Ti2N (space group R-3m) by OFR2 => V/N 12.3 Å³/atom; vs experiment: Ti2N (I41/amd): volume = 12.58 Å³/atom (diffraction)
rhombohedral MgPbF6 (space group R-3, rhombohedral) by optPBE-vdW => V/N 14.0 Å³/atom; vs experiment: volume = 13.88 Å³/atom (diffraction)
orthorhombic TaPt (space group Pmma, orthorhombic) by optB86b-vdW => V/N 16.2 Å³/atom
rhombohedral ZrTiFeAl3 (space group R3m, rhombohedral) by DFT-PBEsol => V/N 15.5 Å³/atom
Hf3NbC4 (space group P4/mmm) by DFT-HSE06 => V/N 12.1 Å³/atom
L12 tantalum trialuminide by HISS+SOC => V/N 15.6 Å³/atom; vs experiment: TaAl3 (I4/mmm): volume = 15.75 Å³/atom (293 K, diffraction)
MgZn3S3Se (space group Cm) by PET-OMAD-S (machine-learned potential) => V/N 20.8 Å³/atom
trigonal dimolybdenum carbide (Mo2C) (space group P-3m1, trigonal) by HSE03 => V/N 12.3 Å³/atom
InGa2BSb3P (space group Cm) by DFT-PBEsol => V/N 24.9 Å³/atom
tetragonal LaAuGa6 (space group P4/mmm, tetragonal), (100) plane strained biaxially by +2% by DFT-r2SCAN => V/N 19.9 Å³/atom
orthorhombic RaMg2TeS2 (space group Immm, orthorhombic) by DFT-r2SCAN => V/N 27.3 Å³/atom
hexagonal ordered Mg0.5Zn0.5S0.5Se0.5 (space group P6_3mc, hexagonal), under 2 GPa pressure by DFT (LDA) => V/N 21.1 Å³/atom
monoclinic K2CoF2Br2 (space group C2/m, monoclinic) by DFT-HSE06 => V/N 23.3 Å³/atom
monoclinic NbSe2I2 (space group C2/m, monoclinic) by rVV10 => V/N 30.8 Å³/atom
trigonal ordered Hf0.5Zr0.5STe (space group P-3m1, trigonal) by r²SCAN+rVV10 => V/N 26.4 Å³/atom
body-centered cubic molybdenum, (110) plane strained biaxially by +1.6% by DFT-PBEsol => V/N 15.6 Å³/atom; vs experiment: unstrained Mo (Im-3m): volume = 15.58 Å³/atom (diffraction)
tetragonal MoRu3Al2 (space group P4/mmm, tetragonal) by DFT-HSE06 => V/N 13.6 Å³/atom
CdPtSn2O6 (space group Cmmm), at 6 GPa by rev-vdW-DF2 => V/N 12.5 Å³/atom
rhombohedral TiMoS4 (space group R3m, rhombohedral), -0.8% [1-100] uniaxial strain by r²SCAN+D3(BJ) => V/N 18.3 Å³/atom
rhombohedral Ba2BiI (space group R-3m, rhombohedral) by SG4 => V/N 44.8 Å³/atom
cubic CuMgPtSb (space group F-43m, cubic) by PET-OMAD-S (machine-learned potential) => V/N 16.7 Å³/atom
rhombohedral Zr2W2C3 (space group R-3m, rhombohedral) by r²SCAN+rVV10 => V/N 12.6 Å³/atom
monoclinic Ge2BiSbTe5 (space group Cm, monoclinic) by PET-OMat-S (machine-learned potential) => V/N 33.3 Å³/atom
monoclinic ordered Sc0.5In0.25Al0.25N (space group Pm, monoclinic), (010) plane strained biaxially by +1% by DFT-PBEsol => V/N 13.4 Å³/atom